- trigonal GaAl2N3 (P3m1, #156), +2% biaxial strain in the (0001) plane: PBE+D3(BJ) theoretical band-gap energy 2.7 eV [experiment: GaAl2N3 (alloy, P63mc): band gap 4.87 eV (film, optical transmittance and reflectance)]
- cubic ordered Sn0.125Si0.875 (P-43m, #215), on the lattice of GeSi7: GFN1-xTB (tight binding) theoretical band-gap energy 0.0 eV
- trigonal MgCd2O3 (P-3m1, #164), +2% biaxial strain in the (0001) plane: HSE06@PBE theoretical band-gap energy 1.8 eV
- orthorhombic SrTiO3 (STO) (Amm2, #38): MS2 (remark: doubtful) theoretical band-gap energy 2.2 eV [experiment: SrTiO3 (perovskite): band gap 3.2 eV (indirect, approximate)]
- cubic ordered SrZr0.5Ti0.5O3 (Fm-3m, #225): r2SCAN meta-GGA theoretical band-gap energy 2.9 eV
- tetragonal CoMnSb (I-4m2, #119): vdW-DF-cx (remark: not the ground state) theoretical band-gap energy 0.0 eV
- monoclinic ordered SnS0.5Se1.5 (Pm, #6), +2.4% uniaxial strain along [001]: HSE06 hybrid DFT (remark: doubtful: the k-points may have missed a band edge, or a crossing of bands) theoretical band-gap energy 1.1 eV
- rhombohedral ordered In0.5Ga1.5O3 (R3, #146), +1.2% biaxial strain in the (0001) plane: GLLB-SC theoretical band-gap energy 4.0 eV [experiment: In0.5Ga1.5O3 (alloy, monoclinic beta-Ga2O3 type (dominant), C2/m): band gap 4.55 eV (film)]
- monoclinic Ag4CuNiSn2 (Pm, #6), -2.4% biaxial strain in the (001) plane: DFT (PBE) theoretical band-gap energy 0.0 eV
- orthorhombic Hf3N2O3 (Cmcm, #63), at 8 GPa: PBE0@PBE theoretical band-gap energy 5.4 eV
- cubic Li2O (lithium oxide) (Fm-3m, #225), +3.6% biaxial strain in the (110) plane: GW (G0W0 from PBE) theoretical band-gap energy 7.1 eV [experiment: unstrained Li2O (Fm-3m): band gap 8.0 eV (single crystal)]
- cubic VCoSi (F-43m, #216), -3% biaxial strain in the (001) plane: GW (G0W0 from PBEsol) theoretical band-gap energy 0.7 eV
- tetragonal Sr2ZrOsO6 (P4/mmm, #123): DFT (PBE) theoretical band-gap energy 0.0 eV
- monoclinic ordered Si2Ge0.5Sn0.5C (Pm, #6), Pm order with 57% unlike pairs: DFT-LDA theoretical band-gap energy 0.0 eV
- WMoSe4 (P-6m2): r2SCAN+rVV10 theoretical band-gap energy 1.0 eV [experiment: Mo0.5W0.5Se2 (monolayer, P63/mmc): optical gap 1.57 eV (monolayer, 300 K, photoluminescence)]
- trigonal Sc2Ge2Te5 (P-3m1, #164), -1.6% biaxial strain in the (0001) plane: LDA (VWN) theoretical band-gap energy 0.5 eV